* SiO2 (space group P6222), +1.5% uniaxial strain along [1-100]: PBE energy relative to the unstrained cell 1.216 meV/atom, uniaxial stress, positive in tension 1.917 GPa
* ordered In0.75Ga0.125Al0.125N (space group P3m1), -1.5% axial strain in the [0001] direction: PET-OMat-S (machine-learned potential) volume 15 Å³ per atom
* CoZnO2 (cobalt zinc oxide) (space group P-6m2): LDA density of states within about 0.2 eV of the Fermi level 0.571 states/eV per atom, spin polarisation near the Fermi level -68.77 %, largest spin moment on one atom 2.396 μB
* ordered SnS0.5Se1.5 (space group P-3m1): GLLB-SC hole mass (harmonic mean over directions) 0.600 m_e
* ScLuTi2O6 (scandium lutetium titanium oxide) (space group P-3m1): WC (remark: doubtful: it includes the strain energy of another functional's geometry) energy of formation -3.4 eV per atom
* ordered W0.5Mo0.5N (space group P-3m1), ε_biax = +2% in the (11-20) plane: PBEsol volume 10 Å³ per atom
* ZrSnS4 (zirconium tin sulfide), atomically thin sheet: PBE electron affinity 6.3 eV
* Cu2Se (copper selenide) (space group Fm-3m), lattice parameters set to Cu2S values: optB86b-vdW computed band gap 0.0 eV [experimental value: unstrained Cu2Se (cubic, Fm-3m): band gap = 1.4 eV (indirect)]
* PbSn2O3 (lead tin oxide) (space group P21/m): PBE volume 21 Å³ per atom
* In4GaAlN6 (indium gallium aluminum nitride) (space group P3m1): GFN1-xTB (tight binding) shear modulus (Hill average) 32.25 GPa, Young's modulus (Hill average) 85.52 GPa, elastic constant C11 126.3 GPa, elastic constant C12 58.85 GPa, elastic constant C13 54.83 GPa, elastic constant C33 147.6 GPa
* O20 Ru1 Ti1 V4 W2 (space group Pm), -1.2% axial strain in the [001] direction: PBE energy relative to the unstrained cell 0.665 meV/atom, uniaxial stress, positive in tension -1.146 GPa
* As1 B1 (space group P-6m2): LDA volume 17 Å³ per atom [experimental value: As1 B1 (F-43m): volume = 13.63 Å³/atom (diffraction)]
* SrI2 (strontium iodide) (space group Fm-3m): PBE+D3(BJ) hole mass (harmonic mean over directions) 0.598 m_e
* Na6CdI8 (sodium cadmium iodide) (space group Fm-3m): PBE+D3 computed band gap 2.5 eV
* Se2 Si1 (space group P-3m1): PBE+D3(BJ) computed smallest direct gap 1.132 eV
* ordered Cd0.5Hg0.5Se (space group P-4m2): LDA lowest optical phonon at the zone centre (negative if imaginary) 27.11 cm⁻¹